r2SCAN meta-GGA gives CuMnO₄ in Cmcm, No. 63 a volume of 11.4 Å^3/atom.
Experiment gives As4IKO6 (P6/mmm) a volume of 18.45 Å³/atom (diffraction). DFT (PBE) predicts that As₄IKO₆ in P6/mmm, No. 191 has a volume of 19.9 Å^3/atom.